compound	symmetry	system	measured	functional	remark	result
ordered GeS0.5Se0.5	-	2D sheet, +1% biaxial strain in its plane	-	DFT (PBEsol)	-	VBM depth below vacuum 4.6 eV
O7WZn4	#216	-	-	DFT (PBEsol)	-	calculated bandgap energy 2.6 eV
AgBr2Na	#166	-	-	PET-MAD-S 1.6 (machine-learned potential)	-	volume 25 Å³/atom
Cl3Cs2GeI3	#160	-0.75% uniaxial strain along [0001]	-	DFT (PBEsol)	-	average transverse strain 0.129 %
ordered Sc0.8Al0.2N	#139	-	-	rSCAN	doubtful: it includes the strain energy of another functional's geometry	enthalpy of formation -2.0 eV per atom
AsBeClMn	#8	-	-	rev-vdW-DF2	-	ρ 4.044 g/cm3; average distance from each atom to its closest neighbor 2.193 Å; a-axis lattice constant 12.45 Å; unit-cell edge length b 3.649 Å; c lattice constant 6.347 Å; angle β between the conventional lattice vectors a and c 96.78 degrees
wurtzite ZnSe	P63mc	-1% biaxial strain in the (0001) plane	unstrained ZnSe (P63mc): volume = 22.39 Å³/atom (diffraction)	DFT (PBEsol)	-	volume 22 Å³/atom
BaSbCl	Cc	+1.5% uniaxial strain along [010]	-	DFT (PBE)	-	ρ 4.251 g/cm3; average transverse strain -0.368 %
NbMnCoAl	F-43m	-	-	DFT-LDA	-	volume 12 Å³/atom
BrI5SiTl2	#107	-	-	B3LYP	-	calculated direct gap Eg,dir 1.027 eV
Al2BiLaO6	#44	-	-	MACE-MPA-0 (machine-learned potential)	without LO-TO splitting	highest-frequency Γ mode without LO–TO splitting 701 cm⁻¹
Hg2MgSe6Zn3	#8	-	-	PET-MAD-S 1.6 (machine-learned potential)	-	compression modulus 53 GPa
O9Te2V2	#43	+1.5% biaxial strain in the (001) plane	-	DFT (PBEsol)	-	longest Te–neighbour distance in the first coordination sphere 1.943 Å; (001) out-of-plane strain -0.643 %
Al2LaO6Y	#6	-	-	SCAN	-	calculated direct gap Eg,dir 2.794 eV
ZnGaPS	R3m	-	-	DFT (PBEsol)	-	enthalpy of formation -0.6 eV per atom
NbS7SeW3	#156	+1% biaxial strain in the (0001) plane	-	r2SCAN+D3(BJ)	-	a-axis lattice constant 3.255 Å; c lattice constant 24.70 Å; ρ 6.942 g/cm3; average distance from each atom to its closest neighbor 2.439 Å; shortest center-to-vertex distance in the S coordination polyhedron 2.415 Å; longest S–neighbour distance in the first coordination sphere 2.453 Å